First-principles data

monoclinic GaIn₃P₂Sb₂ (C2), +2% biaxial strain in the (100) plane
functional: r²SCAN
calculated bandgap energy: 0.31 eV

tetragonal CrSr₂O₂Cl₂ (I4/mmm)
functional: r²SCAN
remark: not the ground state; doubtful
directional harmonic mean hole mass ⟨1/mh*⟩⁻¹: 1.800 mₑ

trigonal Cs₃FI₂ (P3̄m1)
functional: GGA-PBEsol
electron effective mass m*: 0.37 mₑ

trigonal selenium (P3₁21), -2% biaxial strain in the (10-10) plane
functional: r²SCAN+D4
cell volume per atom: 27.3 Å³ per atom
lab value: unstrained Se (P3121): volume 27.26 Å³/atom (diffraction)

V2MoIr (Fm-3m)
functional: PBEsol+SOC
density of electronic states g(E) within roughly 0.2 eV on either side of the Fermi level: 1.077 states/eV per atom

cubic RhTiAs (F4̄3m), +2% uniaxial strain along [111]
functional: evGW@r²SCAN
calculated min. direct gap: 1.797 eV

scheelite-type lutetium orthovanadate (I4₁/a), +0.5% biaxial strain in the (110) plane
functional: PET-MAD-S 1.6 (machine-learned potential)
cell volume per atom: 11.4 Å³ per atom
lab value: unstrained LuVO4 (I41/amd): volume 12.80 Å³/atom (298 K, diffraction)

cubic InAg₂Hf (F4̄3m)
functional: PET-OMAD-S (machine-learned potential)
E_form: -0.02 eV atom⁻¹